First-principles data

rock-salt CsF [Fm-3m] by DFT (LDA) → Poisson's ratio ν$_{H}$ in the Hill approximation 0.340, polycrystalline P-wave velocity 3.149 km/s, transverse wave speed c$_{T}$ in a polycrystalline solid 1.550 km/s, Debye temperature derived from elastic moduli 178.2 K; vs experiment: Poisson's ratio = 0.323 (NaCl structure, polycrystal, 298 K, Voigt-Reuss-Hill average of single-crystal constants, from single-crystal elastic constants), Debye temperature = 245 K (from measurements near half the Debye temperature)
rock-salt BaTe by DFT-PBEsol → Poisson's ratio ν$_{H}$ in the Hill approximation 0.267, polycrystalline P-wave velocity 3.260 km/s, transverse wave speed c$_{T}$ in a polycrystalline solid 1.839 km/s, Debye temperature derived from elastic moduli 175.5 K
TlCl [Fm$\bar{3}$m, cubic], on the lattice of CsCl by DFT-r2SCAN → Poisson's ratio ν$_{H}$ in the Hill approximation 0.232; vs experiment: unstrained TlCl (CsCl type, Pm-3m): Poisson's ratio = 0.324 (298 K, Hill average from single-crystal constants, ultrasonic pulse)
rock-salt LiCl by PBE+D3(BJ) → Poisson's ratio ν$_{H}$ in the Hill approximation 0.199, polycrystalline P-wave velocity 5.861 km/s, transverse wave speed c$_{T}$ in a polycrystalline solid 3.592 km/s, Debye temperature derived from elastic moduli 467.4 K; vs experiment: Poisson's ratio = 0.248 (rock salt, 295 K, Hill average of single-crystal constants, ultrasonic pulse), longitudinal speed of sound = 5.256 km/s (rock salt, 295 K, Hill average of single-crystal constants, ultrasonic pulse), transverse speed of sound = 3.052 km/s (rock salt, 295 K, Hill average of single-crystal constants, ultrasonic pulse), Debye temperature = 398 K (300 K, from elastic constants, elastic origin inferred)
VMoN$_{2}$ [Pmm2, orthorhombic] by DFT-PBEsol → Poisson's ratio ν$_{H}$ in the Hill approximation 0.230, polycrystalline P-wave velocity 9.335 km/s, transverse wave speed c$_{T}$ in a polycrystalline solid 5.530 km/s, Debye temperature derived from elastic moduli 872.2 K
antiperovskite K$_{3}$AuO by DFT-PBEsol → Poisson's ratio ν$_{H}$ in the Hill approximation 0.250, polycrystalline P-wave velocity 3.123 km/s, transverse wave speed c$_{T}$ in a polycrystalline solid 1.802 km/s, Debye temperature derived from elastic moduli 196.1 K
rock-salt NaCl [Fm-3m] by DFT-PBE → Poisson's ratio ν$_{H}$ in the Hill approximation 0.250, polycrystalline P-wave velocity 4.519 km/s, transverse wave speed c$_{T}$ in a polycrystalline solid 2.609 km/s, Debye temperature derived from elastic moduli 302.5 K; vs experiment: Poisson's ratio = 0.26 (single crystal, 300 K, isotropic average of handbook single-crystal elastic constants), longitudinal speed of sound = 4.51 km/s (halite, 298 K, isotropic average from elastic moduli), transverse speed of sound = 2.591 km/s (NaCl structure, polycrystal, derived from elastic constants and density, VRH average), Debye temperature = 321 K (from elastic constants)
rock-salt LiBr [Fm-3m] by DFT-PBE → Poisson's ratio ν$_{H}$ in the Hill approximation 0.240, polycrystalline P-wave velocity 3.716 km/s, transverse wave speed c$_{T}$ in a polycrystalline solid 2.175 km/s, Debye temperature derived from elastic moduli 260.8 K; vs experiment: Poisson's ratio = 0.256 (298 K, isotropic value quoted from compiled elastic data), longitudinal speed of sound = 3.621 km/s (isotropic speed), transverse speed of sound = 2.072 km/s (isotropic speed), Debye temperature = 249 K (NaCl structure, 298 K, from elastic constants)
NbMo [Pm$\bar{3}$m, cubic] by DFT-PBE → Poisson's ratio ν$_{H}$ in the Hill approximation 0.338, polycrystalline P-wave velocity 5.864 km/s, transverse wave speed c$_{T}$ in a polycrystalline solid 2.904 km/s, Debye temperature derived from elastic moduli 378.7 K; vs experiment: Nb0.5Mo0.5 (alloy, bcc, Im-3m): Debye temperature = 380 K (calorimetric)
rock-salt SrSe by PET-OMAD-S (machine-learned potential) → Poisson's ratio ν$_{H}$ in the Hill approximation 0.229, polycrystalline P-wave velocity 4.046 km/s, transverse wave speed c$_{T}$ in a polycrystalline solid 2.398 km/s, Debye temperature derived from elastic moduli 255.2 K
Si-I, at 2 GPa by DFT-PBEsol → Poisson's ratio ν$_{H}$ in the Hill approximation 0.247, polycrystalline P-wave velocity 8.827 km/s, transverse wave speed c$_{T}$ in a polycrystalline solid 5.115 km/s, Debye temperature derived from elastic moduli 626.5 K; vs experiment: Si (Fd-3m) at ambient pressure: longitudinal speed of sound = 8.43 km/s (approximate, anisotropic), Debye temperature = 625 K (approximate value); Si (cubic, Fd-3m) at ambient pressure: Poisson's ratio = 0.28, transverse speed of sound = 5.344 km/s (0 K)
NaSbF6 [Fm-3m], at 2.5 GPa by DFT-PBEsol → Poisson's ratio ν$_{H}$ in the Hill approximation 0.360